β-plumbous oxide [Pbcm, orthorhombic] / vdW-DF3-opt2 / V/N 19.6 Å³ per atom [experimental value: volume 19.08 Å³/atom (diffraction)]
Li4Ca4Si2S5 [P-3m1, trigonal] / r2SCAN / V/N 20.0 Å³ per atom